r2SCAN run on InGa3Al3N7 [No. 8] finished: atomic volume = 11.5 Å³/atom
r2SCAN run on CoSi4 [I4/mmm] finished: unit cell dimension a = 3.721 Å, unit-cell edge length c = 10.06 Å
r2SCAN+SOC run on GaAl3P2Sb2 [No. 8], Se incorporated on the P sublattice (next to 2 Al and 2 Ga), 1 in 12 finished: computed largest gap near E_F = 0.731 eV, computed energy of the lowest unoccupied state relative to the highest occupied state = 0.000 eV
r2SCAN run on Hf3NbCN2 [No. 107] finished: density of states within about 0.2 eV of the Fermi energy = 0.360 states/eV per atom
r2SCAN run on YAuAgAl [F-43m], (110) surface, 4.8 Å film finished: mean nearest-neighbour distance = 2.719 Å, film thickness measured between the outermost atomic centers = 2.834 Å, closest atom–atom distance = 2.600 Å
r2SCAN run on In2TaNbO8 [P2] finished: CBM effective mass = 1.25 m_0
r2SCAN run on In2GaN3 [No. 157], neutral N-site vacancy (next to 1 Ga and 3 In), 36-atom cell finished: computed largest gap near E_F = 1.418 eV, computed energy of the lowest unoccupied state relative to the highest occupied state = 0.000 eV
HSE06 run on Hf2NbAg [No. 123] finished: computed band gap E_g = 0.00 eV
LDA run on PbI2 (plumbous iodide) [No. 156], nanosheet, 1 layer finished: computed band gap E_g = 2.38 eV; vs experimental value: PbI2 (R-3m): band gap = 2.98 eV (film, 1 layer, scanning tunnelling spectroscopy)
r2SCAN run on TiRhPdGa [No. 119], Pb incorporated on the Ga sublattice, 1 in 8 finished: substitution energy = 1.86 eV
MACE-MPA-0 (machine-learned potential) run on SrNi4Ga2 (101) [No. 140], 5.2 Å film finished: surface formation energy = 1.13 J/m^2
r2SCAN run on WCr [No. 129] finished: formation energy = 0.22 eV atom⁻¹
AM05 run on Zr4FeAg (110) [No. 124], 9.2 Å film finished: workfunction = 2.53 eV
PET-OMat-S (machine-learned potential) run on ZrPdIn5 [P4/mmm], Cu substituting for Pd, 1 in 4 finished: substitution energy = 1.37 eV
HSE06 run on Cs2UI5Br [No. 107] (remark: doubtful: it includes the strain energy of another functional's geometry) finished: mixing enthalpy with respect to Fm-3m Cs2UBr6 and Fm-3m Cs2UI6 = -113.7 meV per atom
r2SCAN run on Ta2GaC MAX phase [No. 194], Sb incorporated on the Ga sublattice, 1 in 8 finished: unit cell dimension a = 3.129 Å, unit-cell edge length c = 13.55 Å, mean dopant–neighbour distance over the 12 closest atoms = 2.992 Å, lattice volume change on a per-atom basis = 1.387 %
LDA run on beta-SrHN (010), 9.7 Å film finished: ionization energy = 2.46 eV
vdW-DF-C09 run on TiSb (titanium monoantimonide) [No. 198] finished: density of states within about 0.4 eV of the Fermi energy = 0.625 states/eV per atom
r2SCAN run on U3Pt3Sn4 [No. 220] (remark: not the ground state) finished: density of states within about 0.4 eV of the Fermi energy = 1.466 states/eV per atom, spin polarization around the Fermi energy = 38.27 %, largest atomic spin magnetic moment = 2.137 Bohr magnetons
r2SCAN+rVV10 run on MnFeBr4 [No. 166] finished: spin polarization around the Fermi energy = -99.99 %, largest atomic spin magnetic moment = 4.597 Bohr magnetons
r2SCAN run on CaLaCd2 [No. 225], Sc incorporated on the Ca sublattice, 12.5% Sc finished: unit cell dimension a = 7.715 Å, mean dopant–neighbour distance over the 8 closest atoms = 3.221 Å, lattice volume change on a per-atom basis = -1.355 %
PBEsol run on La2Pd2Cu [No. 12], Mn incorporated on the Cu sublattice, 1 in 6 finished: density of states within about 0.4 eV of the Fermi energy = 0.779 states/eV per atom, spin polarization around the Fermi energy = -3.79 %, total spin moment per cell = 3.8 Bohr magnetons, largest atomic spin magnetic moment = 3.732 Bohr magnetons
SCAN+rVV10 run on Ag2InSe2S (010) [No. 9], 18.7 Å film finished: workfunction = 5.96 eV
rev-vdW-DF2 run on Zr4NbC5 [No. 166] finished: density of states within about 0.4 eV of the Fermi energy = 0.235 states/eV per atom